DFT results

* Li4O5W in C2/c: HSE06 computed least direct gap 5.27 eV; vs expt.: Li4O5W (P-1): optical gap = 4.12 eV (powder, absorption onset in UV-Vis diffuse reflectance)
* Ba6Bi2Ni(102) surface in Amm2: r2SCAN surface energy 0.34 J/m2